DFT results

| Crystal | Symmetry | System | Functional | Result | measured |
|---|---|---|---|---|---|
| Ca<sub>4</sub>ZnBi | P4mm, tetragonal | - | r²SCAN | energy of formation -0.48 eV/atom | - |
| BaGa2As2 | P21/c | -1.2% biaxial strain in the (001) plane | PET-OMat-S (machine-learned potential) | volume 26.6 Å³/atom | unstrained BaGa2As2 (P21/c): volume = 25.62 Å³/atom (200 K, diffraction) |
| YI3 | P-31m | - | PET-OMat-S+D3(BJ) (machine-learned potential) | volume 41.5 Å³/atom | YI3 (R-3): volume = 42.23 Å³/atom (293 K, diffraction) |
| LaYO<sub>3</sub> | P3m1, trigonal | P = 2.5 GPa | PBEsol | lattice constant a 3.765 Å; lattice constant c 5.845 Å; density 6.382 g/cm³; mean distance to the nearest neighbour 2.298 Å; shortest distance from Y to its first shell of neighbours 2.194 Å; longest distance from Y to its first shell of neighbours 2.219 Å | - |